Nb2WCo4Cu (space group Pmmm)
functional: r²SCAN
cell volume per atom: 12.7 Å³ per atom

CaAuIn2 (space group Cmcm)
functional: MACE-MPA-0 (machine-learned potential)
cell volume per atom: 24.5 Å³ per atom
experimental value: volume = 23.29 Å³/atom (diffraction)

InNiBi (space group F-43m)
functional: MACE-MPA-0 (machine-learned potential)
cell volume per atom: 22.5 Å³ per atom

Nb4Co6SiGe (space group P-6m2)
functional: PBEsol
cell volume per atom: 12.6 Å³ per atom

Ag3Cd2BiO6 (space group C2/m)
functional: r²SCAN
cell volume per atom: 15.7 Å³ per atom

HfTe (space group I41md)
functional: r²SCAN
cell volume per atom: 23.4 Å³ per atom

LaAg2Zn (space group R-3m)
functional: PBEsol
cell volume per atom: 21.8 Å³ per atom

Mg3Hf2TiN6 (space group C2/m)
functional: MACE-MPA-0 (machine-learned potential)
cell volume per atom: 10.8 Å³ per atom

lithium gallium disulfide (space group Cm)
functional: LDA
cell volume per atom: 17.1 Å³ per atom
experimental value: LiGaS2 (Pna21): volume = 19.90 Å³/atom (diffraction)

Ta2Mo5 (space group R-3m)
functional: r²SCAN
cell volume per atom: 16.2 Å³ per atom

Y2TaNbN4O2 (space group Pm)
functional: HSE12+SOC
cell volume per atom: 12.9 Å³ per atom

Sc6AsS5 (space group C2/m)
functional: r²SCAN
cell volume per atom: 18.2 Å³ per atom